With r2SCAN, we obtain for Co₄Ge₂MnV [Amm2] (non-spin-polarized) an E_f of 0.10 eV per atom.
With r2SCAN+U, we obtain for AcCuO₂ [R3̄m] an E_f of -2.53 eV per atom.
Calculations on AsGe₂Si₃ [R3̄m] (temperature: 300) with r2SCAN+D4 yield an isotopically pure average lattice thermal conductivity at 300 K (r2SCAN, BTE) of 33.80 W/(m K), a r2SCAN BTE 4ph share of heat-carrying phonon scattering at T = 300 K of 7.0 % and a thermal-conductivity-weighted median phonon mean free path at 300 K from r2SCAN BTE calculations of 110.3 nm.
With r2SCAN+rVV10, we obtain for Ag₂GaRb₃S₄ [P2₁/c] a shear modulus of 8 GPa and a modulus of elasticity of 21 GPa.
With Boltzmann equation in r2SCAN, we obtain for BeGaBO4 [R3] (temperature: 300) a BTE-calculated mean phonon thermal conductivity κ_ph at 300 K using the r²SCAN functional of 21.98 W/(m K), a lowest principal lattice thermal conductivity at 300 K from the phonon Boltzmann equation with r2SCAN force constants of 18.61 W/(m K), a highest-to-lowest directional ratio of lattice thermal conductivity κ_l at 300 K obtained by solving the BTE with r2SCAN force constants of 1.54, a r2SCAN Boltzmann-equation mean phonon linewidth relative to frequency at 300 K of 0.58 % and a wave-like tunneling fraction of the lattice thermal conductivity at 300 K from the Boltzmann transport equation with r2SCAN of 1.80 %.
With r2SCAN+rVV10, we obtain for an Al₃AuCs₄Fe₃H₁₈(010) slab [P2/m] (alternate slab termination, spin-restricted) a γ_surf of 0.19 J/m2.
With r2SCAN, we obtain for AgCuSb₂Se₄ [P2₁/m] a compression modulus of 38 GPa.
Calculations on B₆GeLi [Cmce] with r2SCAN+rVV10 yield a ρ of 3.33 g/cm3 and an energy of cohesion of 5.63 eV per atom.
With r2SCAN, we obtain for Fe3ZnSn2 [P6/mmm] a compression modulus of 104 GPa.
With r2SCAN, we obtain for Sr2Te5Cl2 [Cmcm] (wavelength: 633, thickness: 10) a colour coordinate a* of -2, a b* value of 4, a C* of 4, an integrated solar absorptance A_sol of an optically flat surface of 33 %, a luminous transmittance in daylight (10 nm film) of 78 % and an energy width of the hyperbolic regime of 3.45 eV.
With r2SCAN+U, we obtain for Be19CrO20 [P42/mmc] a compression modulus of 221 GPa.
With B3LYP, we obtain for Ba2ZrTiO6 [Fm-3m] an E_f of -3.48 eV per atom.
With r2SCAN, we obtain for Ag2PtO3 [Cm] an E_f of -0.38 eV per atom.
Calculations on Mg₂N₃Ta [Cmc2₁] with r2SCAN yield an optical dielectric constant of 4.89, a frequency of the softest optical mode at the Brillouin-zone center of 136 cm-1, a highest Γ-point phonon frequency including LO–TO splitting of 873 cm-1 and an average frequency of the IR-active modes of 446 cm-1.
Calculations on CaY3O2N2 [C2/m] with r2SCAN yield an energy relative to competing phases of 36 meV per atom and a density of states at the Fermi energy of 0.16 per eV per atom.
Calculations on Ac4Mg3Cd5Al8 [P-4m2] with r2SCAN yield a compression modulus of 59 GPa.
With r2SCAN+U, we obtain for bismuth nickel oxide [P2₁2₁2₁] a compression modulus of 128 GPa.
With r2SCAN, we obtain for B₆SZr₄ [P6̄m2] a ρ of 6.04 g/cm3, an energy relative to competing phases of 25 meV per atom, an energy of cohesion of 6.90 eV per atom and a density of states at the Fermi energy of 0.11 per eV per atom.
Calculations on B₂Ge₂O₇ [C2/m] with HSE06 yield an E_f of -1.90 eV per atom.
With r2SCAN, we obtain for MgBeSi2N4 [Pmn21] a calculated lowest direct bandgap of 5.04 eV.
With r2SCAN, we obtain for Fe5Co24 [I-43m] an E_f of -0.01 eV per atom.
Calculations on F₂Ni₄O₈PV [P2₁/c] with r2SCAN+U yield a compression modulus of 129 GPa.
With Ziman's formula (on r2SCAN's electron-phonon coupling, with PBEsol's spin-orbit correction), we obtain for Hf4Ni3CuSn4 [P-43m] (spin-orbit: if heavy) a r2SCAN phonon-limited temperature coefficient of resistivity α at 300 K with any correction for spin-orbit coupling of 0.365 % per K.
Calculations on PdSeS [P212121] with HSE06 yield a calculated lowest direct bandgap of 1.30 eV. Measurements on PdSeS (alloy, Pbca) find a band gap of 0.65 eV.